formula & space group & theory & result & observed \\
\hline
In3AlP4 & I-42m & LDA & theoretical direct band gap 1.196 eV & In3AlP4 (alloy, P63mc): band gap = 2.05 eV (nanostructure, 300 K, cathodoluminescence) \\
CdCu2GeS2Te2 & Fmm2 & HSE06 & minimum optical phonon frequency ω_min at the Γ point (imaginary modes negative) 46.83 cm⁻¹ & - \\